{"compound": "monoclinic ordered Sc0.75Al0.25N(010) surface", "space_group": "C2/m", "system": "thickness t = 6.2 Å", "method": "optB88-vdW", "remark": "doubtful: the cells may differ in a second way, such as a distortion that only some of them made, so their differences needn't come from the stated change", "calculated energy gap [eV]": 1.07}
{"compound": "monoclinic TaWMoAs2P", "space_group": "Cm", "method": "GGA-PBEsol", "calculated energy gap [eV]": 0.00}
{"compound": "monoclinic Bi2InSbTe6", "space_group": "Pm", "method": "r²SCAN+rVV10", "remark": "doubtful: so small a gap may close between the k-points", "calculated energy gap [eV]": 0.06}
{"compound": "zirconium disulfide", "system": "isolated sheet", "method": "HSE06@PBE", "calculated energy gap [eV]": 2.20}
{"compound": "tetragonal hafnia(100) surface", "system": "thickness t = 9.0 Å", "experimental value": "bulk HfO2 (amorphous): band gap 5.7 eV (electron energy loss spectroscopy)", "method": "revTPSS", "calculated energy gap [eV]": 3.28}
{"compound": "orthorhombic LaNi2Ge2", "space_group": "Fmmm", "experimental value": "LaNi2Ge2 (I4/mmm): band gap 0 eV (a metal, no gap)", "method": "GGA-PBEsol", "calculated energy gap [eV]": 0.00}
{"compound": "wurtzite cadmium selenide(10-10) surface", "system": "thickness t = 11.4 Å", "experimental value": "bulk CdSe (α, P63mc): band gap 1.74 eV (298 K)", "method": "MS2", "calculated energy gap [eV]": 1.44}
{"compound": "YAl2N3", "space_group": "Cmc21", "system": "(110) surface, 10.0 Å film", "method": "HSE06", "calculated energy gap [eV]": 2.93}
{"compound": "AlGaPAs", "space_group": "Cm", "method": "r²SCANh", "calculated energy gap [eV]": 2.08}
{"compound": "hexagonal Ir3Pt", "space_group": "P6_3/mmc", "method": "LDA", "calculated energy gap [eV]": 0.00}
{"compound": "monoclinic HfPtS2Se2", "space_group": "Pm", "system": "isolated sheet, layer number N = 1", "method": "PBE0@PBE", "calculated energy gap [eV]": 1.90}
{"compound": "CrPtTe4", "space_group": "P-3m1", "system": "(10-10) surface, 6.9 Å film", "method": "GGA-PBEsol", "calculated energy gap [eV]": 0.00}
{"compound": "trigonal Pb3SeTe2(10-10) surface", "space_group": "P-3m1", "system": "thickness t = 15.5 Å", "method": "HSEsol", "calculated energy gap [eV]": 0.91}
{"compound": "tetragonal ZnIn2(101) surface", "space_group": "I4/mcm", "system": "thickness t = 4.2 Å", "method": "GGA-PBE", "calculated energy gap [eV]": 0.00}
{"compound": "hexagonal PtPb(11-20) surface", "system": "thickness t = 8.6 Å", "method": "GGA-PBEsol", "calculated energy gap [eV]": 0.00}
{"compound": "PbGe", "space_group": "F-43m", "system": "(110) surface, 9.1 Å film", "method": "LDA", "calculated energy gap [eV]": 0.00}